Calculated properties

DFT (LDA) predicts that FeB-type MnB has a magnetization M of 0.85 μ_B/atom. As measured, it has a saturation moment per atom of 0.915 μB (orthorhombic FeB-type, ceramic, 5 K, SQUID magnetic hysteresis).

HSE12 predicts that Co5PtCu (space group I4mm, tetragonal) (remark: doubtful: the cells may be in different spin or electronic states, so their differences needn't come from the stated change) has a magnetization M of 1.47 μ_B/atom.

DFT-r2SCAN predicts that FrKMnF5 (space group Pmmm, orthorhombic) (+3.6% shear, axes [001] and [100]) has a magnetization M of 0.00 μ_B/atom.

DFT (LDA) predicts that HfFe5 (space group F-43m) (-2% biaxial strain in the (001) plane) has a magnetization M of 1.46 μ_B/atom.

DFT-r2SCAN gives PuSe2 (space group P4/nmm, tetragonal) a magnetization M of 1.64 μ_B/atom.

PBEsol+SOC gives Cs2LiVI6 (space group P-3m1, trigonal) ([0001] axis strained uniaxially by +2%) a magnetization M of 0.20 μ_B/atom.

DFT-HSE06 predicts that Fe5Pt4Ni (space group Pmmm, orthorhombic) (under biaxial strain of +1.2% in the (001) plane) has a magnetization M of 1.86 μ_B/atom.

DFT-PBEsol predicts that Pr2Zr2O5S2 (space group I4/mmm, tetragonal) (under biaxial strain of +3% in the (001) plane) has a magnetization M of 0.36 μ_B/atom.

DFT (LDA) predicts that C8H28F10N4O2Ti2 (space group P2_1/c, monoclinic) (remark: not the ground state) has a magnetization M of 0.00 μ_B/atom.

TM predicts that ZrMnGaC (space group P-6m2, hexagonal) (at the lattice parameters of TiMnGaC) has a magnetization M of 0.28 μ_B/atom.

AM05 gives Fe3CoPtNi (space group P4mm, tetragonal) a magnetization M of 1.79 μ_B/atom.

MS2 gives CoSn (space group Pm-3m, cubic) a magnetization M of 0.48 μ_B/atom.

DFT-r2SCAN predicts that V3GeO8 (space group Immm, orthorhombic) has a magnetization M of 0.25 μ_B/atom.

DFT-r2SCAN predicts that CrCl3 (space group Pm-3m, cubic) (remark: not the ground state) has a magnetization M of 0.75 μ_B/atom. Experiment gives CrCl3 (R-3) a saturation moment per atom of 0.72 μB (in a saturating field, magnetometry).

DFT-PBEsol gives Pt3Ni5 (space group I-4m2, tetragonal) a magnetization M of 0.58 μ_B/atom.

DFT-PBEsol predicts that a 2D sheet of NpSO5 (+3.6% in-plane biaxial strain) has a magnetization M of 0.14 μ_B/atom.

BEEF-vdW gives Mn5In (space group Cmmm, orthorhombic) ([010] axis strained uniaxially by +2%) a magnetization M of 0.55 μ_B/atom.

r2SCAN+D4 predicts that Cu4P6N12O (space group I-43m, cubic) has a magnetization M of 0.17 μ_B/atom.

DFT (LDA) predicts that Ru2FeAl (space group Fm-3m, cubic) (under biaxial strain of -0.8% in the (110) plane) (remark: not the ground state) has a magnetization M of 0.70 μ_B/atom.

DFT-HSE06 predicts that UPd2Al3 (space group P6/mmm, hexagonal) (remark: not the ground state) has a magnetization M of 0.45 μ_B/atom.

DFT-r2SCAN predicts that FeCo2Ni (space group I-4m2, tetragonal) (under biaxial strain of -1.6% in the (001) plane) has a magnetization M of 1.75 μ_B/atom.

PBEsol+SOC gives HfZrIr2Co2Pb2 (space group P-4m2) a magnetization M of 0.25 μ_B/atom.

LAK gives BiVO3 (space group R3c) (on the lattice of BiNiO3) a magnetization M of 0.40 μ_B/atom.

DFT-HSE06 predicts that CoRuCu10 (space group Cm) (Imm2 order) has a magnetization M of 0.13 μ_B/atom.